Formula & Symmetry & Case & Functional & Remark & Result & expt. \\
\hline
Bi1 Ge1 Sb1 Te4 & R3m, rhombohedral & - & rev-vdW-DF2 & - & volume per atom 31.8 Å^3/atom & - \\
Ti2CO2 & I-4m2 & As substituting for C, 1 in 5 & LDA & doubtful & total spin moment m_s of the cell 0.000 μ_B; max. atomic spin moment m_s 0.000 μ_B & - \\
indium fluoride & R-3c, rhombohedral & - & PBE & - & a-axis lattice constant 5.544 Å; unit-cell parameter c 14.62 Å & a = 5.419, c = 14.43 Å (VF3 type) \\
rhombohedral Al4C3 & R-3m & (11-20) surface, 5.0 Å film & LDA & - & IP 4.74 eV & - \\
Al3 Ga1 N4 & P3m1, trigonal & (11-20) surface, 4.7-Å-thick slab & PET-OMat-S (machine-learned potential) & - & γ_surf 2.16 J/m² & - \\
Si2GeSn & P3m1 & - & PBEsol & - & a-axis lattice constant 4.065 Å; unit-cell parameter c 6.725 Å; mass density 4.270 g/cm³; mean nearest-neighbour distance 2.431 Å; d_min (non-H atoms only) 2.361 Å & - \\
Co4 Rh1 & I4/m, tetragonal & (110) surface, 4.0-Å-thick slab & PET-OMat-S (machine-learned potential) & - & γ_surf 2.58 J/m² & - \\
monoclinic ZrO2 & P21/c & (001) surface, 7.8 Å film & PBEsol & - & E_vac − E_CBM 3.29 eV & ZrO2 (phase not stated): electron affinity 2.4 eV \\
theta-Al2Cu & I4/mcm & (101) surface, 5.6 Å film & PBE+D4 & - & DOS within ~0.2 eV of E_F 0.315 states/eV per atom & - \\
C1 Si1 V2 & R-3m, rhombohedral & (11-20) surface, 7.2-Å-thick slab & PBEsol & - & γ_surf 2.67 J/m² & - \\
KInTe2 & I4/mcm & neutral K-on-In antisite, 32-atom cell, from the pure elements & PBEsol & doubtful & energy of formation 1.17 eV & - \\
O6 Sr2 Ti1 Zr1 & P4mm, tetragonal & - & MACE-MPA-0 (machine-learned potential) & - & volume per atom 13.8 Å^3/atom & - \\
iron selenide & P4/nmm, tetragonal & freestanding sheet, layer count 2 & RPBE & doubtful & work function φ 4.25 eV & FeSe (P4/nmm): work function 5.05 eV (on the (001) face, by laser photoemission, on a cleaved crystal) \\
Mo1 N4 Nb2 Ti1 & Pmm2, orthorhombic & - & PBEsol & - & DOS within ~0.4 eV of E_F 0.247 states/eV per atom & - \\
CsCl-type cesium hydride & - & (110) surface, 10.9-Å-thick slab & PBEsol & - & IP 2.85 eV & - \\
BaSrTi2O6 & I4mm & - & PBEsol0 & - & theoretical band-gap energy 4.03 eV & Ba0.5Sr0.5TiO3 (alloy, Pm-3m): optical gap 3.96 eV (film) \\
Al1 Ga5 N3 P3 & P3m1, trigonal & oxygen substitutional on nitrogen (next to 4 Ga), 1 of 12 replaced & WC & doubtful: it includes the strain energy of another functional's geometry & substitutional energy -1.83 eV & - \\
Al3As2Sb & Imm2 & - & PET-OMat-S (machine-learned potential) & - & volume per atom 25.6 Å^3/atom & - \\
anti-NiAs-type niobium nitride & - & (10-10) surface, 10.3-Å-thick slab & r2SCAN+rVV10 & - & DOS within ~0.2 eV of E_F 0.414 states/eV per atom & - \\
ScInGa2O6 & R3 & - & PBEsol & doubtful & directionally averaged hole effective mass (harmonic mean) 1.821 m_0 & - \\
wurtzite gallium nitride & P6_3mc, hexagonal & - & r2SCAN+D4 & - & theoretical direct gap E_g,dir 2.337 eV & band gap 3.4 eV (wurtzite, at Γ) \\
Co2CdSi & P4/mmm & (110) surface, 7.9 Å film & SevenNet-0 (machine-learned potential) & - & γ_surf 1.33 J/m² & - \\
ZnAlGaSe4 & I-4 & neutral Ga-on-Al antisite, 35-atom cell, from the pure elements & PBE & doubtful: it includes the strain energy of another functional's geometry & energy of formation 0.64 eV & - \\
MoFePt2 & P4/mmm & (110) surface, 7.7 Å film & EAM (force field) & - & γ_surf 2.40 J/m² & - \\
manganese sulfide & R-3m, rhombohedral & neutral manganese vacancy, 28-atom supercell & PBE & - & average outward breathing displacement of the defect's nearest neighbours 0.137 Å; maximum atomic displacement in the host lattice 0.151 Å & - \\
silver(III) oxide & Fdd2, orthorhombic & neutral silver vacancy, 30-atom supercell & PBE & - & average outward breathing displacement of the defect's nearest neighbours -0.030 Å; maximum atomic displacement in the host lattice 0.341 Å & - \\
S2 Sn1 Te2 Zr1 & - & freestanding sheet & PBEsol & - & a-axis lattice constant 3.705 Å; unit-cell parameter b 6.873 Å; mean nearest-neighbour distance 2.684 Å; height difference Δz between the highest and lowest atoms 3.780 Å; mean interatomic distance between tellurium and its 3 nearest neighbouring atoms 2.913 Å & - \\
Ge1 Mo1 Si3 W1 & Amm2, orthorhombic & - & PBEsol & - & a-axis lattice constant 4.556 Å; unit-cell parameter b 4.562 Å; unit-cell parameter c 7.911 Å; mass density 8.821 g/cm³; mean nearest-neighbour distance 2.603 Å; minimum nearest-neighbour distance 2.584 Å & - \\
In1 Pd1 & R-3m, rhombohedral & tin substitutional on indium, 1 of 16 replaced & PET-MAD-S 1.6 (machine-learned potential) & - & substitutional energy 0.21 eV & - \\
Pt1 Si1 Zr1 & Pnma, orthorhombic & (001) surface, 7.5-Å-thick slab & rev-vdW-DF2 & - & theoretical band-gap energy 0.00 eV & - \\
vanadium dioxide(B) & C2/m, monoclinic & - & HSE03 & - & max. atomic spin moment m_s 0.822 μ_B & - \\
Al8AsP3Bi4 & R3m & - & PET-MAD-S 1.6 (machine-learned potential) & - & Hill-averaged shear modulus G_H 29.65 GPa; modulus of elasticity (Hill average) 75.67 GPa; single-crystal elastic constant C11 95.09 GPa; single-crystal elastic constant C12 34.33 GPa; single-crystal elastic constant C13 32.35 GPa; single-crystal elastic constant C33 121.2 GPa & - \\